{"compound": "Al2BeGeN4", "space_group": "Pc", "method": "DFT-r2SCAN", "formation energy from the elements [eV/atom]": -1.18}
{"compound": "AgO", "space_group": "P21/c", "method": "DFT-r2SCAN", "formation energy from the elements [eV/atom]": -0.16, "measured": "formation enthalpy -12 kJ/mol, or -0.063 eV per atom (at 298 K)"}
{"compound": "Cu3AsP", "space_group": "P-3m1", "method": "r²SCAN+rVV10", "formation energy from the elements [eV/atom]": -0.06}
{"compound": "BePbF6", "space_group": "P21/m", "method": "DFT-r2SCAN", "formation energy from the elements [eV/atom]": -2.57}
{"compound": "TiThO4", "space_group": "I41/a", "method": "DFT-r2SCAN", "formation energy from the elements [eV/atom]": -3.74}
{"compound": "Y2RuO6", "space_group": "P-1", "method": "DFT-r2SCAN", "formation energy from the elements [eV/atom]": -2.60}
{"compound": "V2IrO7", "space_group": "Cmmm", "method": "r²SCAN+rVV10", "formation energy from the elements [eV/atom]": -1.93}
{"compound": "Pt3Ge5", "space_group": "P63/mmc", "method": "DFT-r2SCAN", "formation energy from the elements [eV/atom]": -0.33}
{"compound": "AlMnSi2", "space_group": "P21/m", "method": "DFT-r2SCAN", "formation energy from the elements [eV/atom]": -0.07}
{"compound": "ScZn3AgSe5", "space_group": "P3m1", "method": "r²SCAN+rVV10", "formation energy from the elements [eV/atom]": -1.00}
{"compound": "Co5Cu3Be6", "space_group": "P4/mmm", "method": "DFT-r2SCAN", "formation energy from the elements [eV/atom]": -0.13}
{"compound": "Co3NbP2", "space_group": "Ama2", "method": "r²SCAN+rVV10", "formation energy from the elements [eV/atom]": -0.70}
{"compound": "RuIn2SrO6", "space_group": "Pnma", "method": "DFT-r2SCAN", "formation energy from the elements [eV/atom]": -1.87}
{"compound": "Ti3SbN3", "space_group": "P4/mmm", "system": "no spin", "method": "DFT-r2SCAN", "formation energy from the elements [eV/atom]": -1.54}
{"compound": "LiMnVO4", "space_group": "Pnma", "method": "r²SCAN+U+rVV10", "formation energy from the elements [eV/atom]": -2.35}
{"compound": "Sc2PtS4", "space_group": "P-1", "method": "r²SCAN+rVV10", "formation energy from the elements [eV/atom]": -1.68}
{"compound": "HgSrS2", "space_group": "R-3m", "method": "r²SCAN+rVV10", "formation energy from the elements [eV/atom]": -1.27}
{"compound": "Al2S3", "space_group": "P63mc", "system": "no spin", "method": "r²SCAN+rVV10", "formation energy from the elements [eV/atom]": -1.24, "measured": "Al2S3 (P61): formation enthalpy -172.9 kcal/mol (298 K, combustion microbomb calorimetry)"}
{"compound": "ZnRhYSi", "space_group": "P4/nmm", "method": "DFT-r2SCAN", "formation energy from the elements [eV/atom]": -0.68}
{"compound": "Nb4CdCuBr4F24", "space_group": "P-1", "method": "rev-vdW-DF2", "formation energy from the elements [eV/atom]": -2.58}
{"compound": "Be2PtCo", "space_group": "Fm-3m", "method": "DFT-r2SCAN", "formation energy from the elements [eV/atom]": -0.56}
{"compound": "Sr3LaScN4", "space_group": "P-1", "method": "DFT-r2SCAN", "formation energy from the elements [eV/atom]": -1.17}
{"compound": "Ni3GaAl", "space_group": "C2/m", "method": "DFT-r2SCAN", "formation energy from the elements [eV/atom]": -0.46}
{"compound": "V3C2", "space_group": "C2/m", "system": "no spin", "method": "DFT-r2SCAN", "formation energy from the elements [eV/atom]": -0.63}
{"compound": "Zn4CO", "space_group": "P1", "method": "DFT-r2SCAN", "formation energy from the elements [eV/atom]": -0.46}
{"compound": "PdB3", "space_group": "P-1", "method": "DFT-r2SCAN", "formation energy from the elements [eV/atom]": -0.05}
{"compound": "BaGeAs2", "space_group": "I-42d", "method": "DFT-r2SCAN", "formation energy from the elements [eV/atom]": -0.71}
{"compound": "GaRhSr2", "space_group": "R3m", "method": "r²SCAN+rVV10", "formation energy from the elements [eV/atom]": -0.49}
{"compound": "HfTi3O5", "space_group": "P21/c", "method": "r²SCAN+U", "formation energy from the elements [eV/atom]": -2.97}
{"compound": "Os2Ta3C3", "space_group": "I4/mmm", "method": "DFT-r2SCAN", "formation energy from the elements [eV/atom]": -0.40}
{"compound": "GeTcO4", "space_group": "I41md", "method": "DFT-r2SCAN", "formation energy from the elements [eV/atom]": -1.72}
{"compound": "NbV2Mn6", "space_group": "I4/mmm", "method": "DFT-r2SCAN", "formation energy from the elements [eV/atom]": -0.09}